Computed values

C₃N₂Zr₅ (R3̄m, rhombohedral) / r²SCAN / atomic volume 12.7 Å3/atom
Gd2NiO4 (I4/mmm) / r²SCAN+U+rVV10 / atomic volume 12.2 Å3/atom
B₂Ta₃(201) surface (P4/mbm, tetragonal) / r²SCAN (remark: on (201), next to Ta) / r2SCAN activation energy for CH₄ dissociation from the gas phase 0.45 eV / CH₄ dissociation barrier relative to the adsorbed molecule at the r2SCAN level 0.62 eV / CH₄ dissociation TS energy (r2SCAN) 0.45 eV / dissociative chemisorption energy of CH₄ with fragments on neighbouring sites at the r²SCAN level -1.74 eV
B₃N₆NaSr₄ (Im3̄m, cubic) / HSE06 / calculated min. direct gap 4.00 eV / calculated band gap in the presence of spin-orbit coupling 3.10 eV
WRu2Zn (Fm-3m), (221) surface / r²SCAN / specific surface energy 3.04 J/m²
CsPO2NH (R-3) / r²SCAN / shear modulus 13 GPa / elastic modulus (E) 35 GPa
C₁₆IrW₁₅ (Fmm2, orthorhombic) / r²SCAN / ΔHf -0.11 eV per atom
LaPSe₄ (P2₁/m, monoclinic) / G0W0@r²SCAN / one-shot GW band gap 2.29 eV
Ag₈CoF₂₈Sc₄Zn₃ (P1̄, triclinic) / r²SCAN / bulk elastic modulus 69 GPa
C₃Hf₅Sn₂(0001) surface (R3̄m, rhombohedral) / r²SCAN / specific surface energy 1.92 J/m²
CdCu₂Se₂SnTe₂(011) surface (Fmm2, orthorhombic) / r²SCAN+rVV10 / specific surface energy 0.47 J/m²
Zr6Ru7Al16 (Fm-3m) / r²SCAN / bulk elastic modulus 158 GPa
Cl₅K₂NORu (Pnma, orthorhombic) / r²SCAN+rVV10 / atomic volume 22.9 Å3/atom; vs experiment: volume 23.17 Å³/atom (100 K, diffraction)
Mg2Ag5Sn (Pbam), interstitial O / r²SCAN / binding energy for single-O insertion 2.36 eV / ΔV on adding one O atom 9.7 Å3 / change in total magnetic moment of the cell on adding one O atom 0.00 μ_B
AgCdSb (F-43m) / r²SCAN+rVV10 / atomic volume 23.7 Å3/atom
CoW(112̄2) surface (P6₃/mmc, hexagonal), NM calculation / PBEsol / specific surface energy 3.61 J/m²